Computed values

r2SCAN run on hexagonal iron germanide [P6/mmm], ε_[11̄00] = -1.2%, uniaxial (remark: without LO-TO splitting) finished: highest Γ-point phonon frequency = 309 1/cm [experimental value: unstrained FeGe (cubic B20, P213): highest zone-centre phonon 290 cm⁻¹ (single crystal, far-infrared reflectivity)]
r2SCAN run on Ba₂NiZn [R3m] finished: formation energy from the elements = -0.10 eV/atom
r2SCAN run on CGaNbTi [P6₃mc] finished: basal-plane resistivity due to electron-phonon scattering at 300 K = 23.62 μΩ·cm, phonon-limited resistivity along the c axis at 300 K = 21.17 μΩ·cm, λe-ph = 0.231, electron MFP at 300 K = 10.11 nm
PET-OMat-S (machine-learned potential) run on CdHgSSe [P6₃mc], fixed HgZnSSe cell finished: lowest zone-center optical phonon frequency (negative if imaginary) = 12.26 1/cm